First-principles data

We ran PBEsol on Al2PAs [R3m, rhombohedral] (under 6 GPa) (remark: without LO-TO splitting) and found that its maximum zone-center phonon frequency (no LO-TO splitting) is 453 cm-1.
We ran PBEsol on MnCoSb4 [P2/m, monoclinic] (uniaxial strain ε = +2% along [100]) and found that its unit-cell edge length a is 5.795 Å, its b-axis lattice constant is 3.260 Å, its c is 6.440 Å, its crystal density is 8.203 g cm⁻³, its mean NN distance is 2.542 Å and its shortest Mn nearest-neighbour distance is 2.590 Å.
We ran PBEsol on clinopyroxene CaFeSi2O6 (ferromagnetic) and found that its mean atomic volume is 11.0 A^3/atom. Experimentally, CaFeSi2O6 (C2/c) has a volume of 11.27 Å³/atom (297 K, diffraction).
When Zr7NiSi8 [Pm, monoclinic] (cell parameters taken from Ti7NiSi8) is calculated with PBEsol, the mean density of states in a window of roughly ±0.4 eV centred on EF is 0.444 states/eV per atom.
When Sc3Ga2AlN6 [P3m1, trigonal] is calculated with AM05 (remark: doubtful: it includes the strain energy of another functional's geometry), the formation energy is -1.37 eV/atom.
We ran LDA on trigonal tellurium ((0001) in-plane biaxial strain of +2%) (remark: without LO-TO splitting) and found that its maximum zone-center phonon frequency (no LO-TO splitting) is 127 cm-1. Experiment gives unstrained Te (crystalline tellurium, P3121) a highest zone-centre phonon of 142 cm⁻¹ (Raman scattering).
When a two-dimensional crystal of Ga4TeSeS2 is calculated with r2SCAN (remark: doubtful), the conduction band minimum below the vacuum level is 3.65 eV.
We ran HSE06 on BaPbTi2O6 [Pmm2] (+3% biaxial strain in the (100) plane) and found that its calculated direct band gap is 4.082 eV.